Computed values

HSE06 run on ZrSc2Pt3Pd3In3 (Imm2), (100) biaxial strain, ε = +2% finished: computed bandgap = 0.00 eV
PET-OMat-S+D3(BJ) (machine-learned potential) run on molybdenum dinitride (MoN2) (P63/mmc) finished: lattice thermal conductivity (κxx + κyy + κzz)/3 at 300 K = 161.8 W m⁻¹ K⁻¹, κph(300 K) perpendicular to the c axis = 168.0 W m⁻¹ K⁻¹, c-axis phonon thermal conductivity κph at T = 300 K = 149.5 W m⁻¹ K⁻¹, isotopically pure lattice thermal conductivity κ_pure at 300 K, averaged over x, y and z = 244.3 W m⁻¹ K⁻¹
rMGGAC run on Hf2CrN (P-3m1) finished: density of electronic states g(E) within roughly 0.4 eV on either side of the Fermi level = 0.480 states/eV per atom, highest spin magnetic moment among all atomic sites = 2.928 μ_B
PET-OMAD-S (machine-learned potential) run on Ru4Al3Sn (Im-3m) finished: bulk modulus = 204 GPa
MS-B86bl run on Sr2PtZn (P4/mmm) finished: density of electronic states g(E) within roughly 0.2 eV on either side of the Fermi level = 0.602 states/eV per atom, E − E(R3m) = 218.6 meV atom⁻¹
PBEsol run on NaLi2TaSSe3 (Cm) finished: VRH shear modulus G = 4.26 GPa, Hill-averaged Young's modulus = 11.11 GPa, largest normal-mode wavenumber at the simulation cell's Brillouin-zone center = 439.8 cm^-1, alloy formation enthalpy from the R3m parent compounds Li3TaSSe3 and Na3TaSSe3 = -3.984 meV atom⁻¹, longitudinal sound velocity vl (polycrystalline) = 2.234 km s⁻¹
SCAN run on Al3As2Sb (P31m) finished: computed minimum direct band gap = 1.257 eV
MGGAC run on Ga2AlAs3 (C2221) (remark: doubtful) finished: effective mass of electrons = 0.34 mₑ
r2SCAN run on molybdenum diphosphide (MoP2) (P-6m2) finished: computed bandgap = 0.00 eV [lab value: MoP2 (orthorhombic Cmc21): band gap = 0 eV (metallic, no gap)]
r2SCAN run on SrNiAlGe2 (I4mm) finished: formation energy from the elements = -0.44 eV per atom
MACE-MPA-0 (machine-learned potential) run on TaPdIn (Cmcm) finished: bulk modulus = 135 GPa
r2SCAN+D3(BJ) run on TaWV2S8 (Pmm2), +2.4% equibiaxial strain in (010), other strain components zero (remark: without LO-TO splitting) finished: highest optical phonon frequency at Γ = 406 cm^-1
HISS run on SrLaSi4 (I-4m2) finished: density of electronic states g(E) within roughly 0.2 eV on either side of the Fermi level = 0.243 states/eV per atom
r2SCAN run on BaAg2TiF8 (P2/m), (100) biaxial strain, ε = +1.5% finished: elastic strain energy = 1.756 meV atom⁻¹, average in-plane stress (tensile positive) = 1.109 GPa
PBEsol run on Cs2AsF5 (I4mm) finished: bulk modulus = 17 GPa
WC run on BaGa (Imma) finished: density of electronic states g(E) within roughly 0.2 eV on either side of the Fermi level = 0.705 states/eV per atom, mean magnitude of the group velocity on the Fermi surface = 4.032 10⁵ m/s